crystal, space group, case, theory, remark, result, experiment
Ga6SbAs5, P3m1, -, PBEsol+D3(BJ), doubtful: it includes the strain energy of another functional's geometry, E_form -0.21 eV atom⁻¹, -
Sr2HfRuO6, P4/mbm, -, SevenNet-0 (machine-learned potential), -, maximum zone-centre phonon frequency ω_max of the modelled cell 781.2 cm⁻¹; ΔE relative to the I4/m configuration -5.095 meV per atom, -
Ga2TeSe, R3m, -, LDA, -, computed Eg (direct) 0.285 eV, "GaTe0.5Se0.5 (alloy, monoclinic, C2/m): band gap = 1.8 eV (nanostructure, photoluminescence)"
BiSb3Se3Te3, -, nanosheet, PBEsol, doubtful, EA 4.74 eV, -
LiCuO2, P3m1, -, PBEsol, -, atomic volume 9.4 Å^3/atom, -
YAlN2, R-3m, -, AM05, -, Debye temperature (elastic) 666.4 K, -
CdCoCr4O8, F-43m, -, PBE+U, -, atomic volume 11.5 Å^3/atom, -
ZrSeS, P3m1, keeping the SnSeS lattice, vdW-DF2, -, computed Eg (direct) 1.047 eV, -
tetragonal perovskite barium titanate, -, -1.2% biaxial strain parallel to (110), r²SCAN, -, atomic volume 12.7 Å^3/atom, unstrained BaTiO3 (P4mm): volume = 12.86 Å³/atom (diffraction)
Hf3SnO8, P-43m, -, LDA, -, a 5.034 Å; mass density 10.18 g cm⁻³; average nearest-neighbor distance 2.041 Å; shortest O nearest-neighbour distance 1.967 Å; largest O–ligand distance in the first coordination shell 2.094 Å, -
MoNbSeTe3, P3m1, -, r²SCAN, -, electronic density of states near the Fermi level (within about 0.2 eV) 0.602 states/eV per atom, -
L12 Ni3Pt, Pm-3m, -, LDA, -, total magnetic moment per atom 0.46 μB/atom, "saturation moment per atom = 0.38 μB (Cu3Au type (L1_2), ordered, annealed, ordered; extrapolated to 0 K)"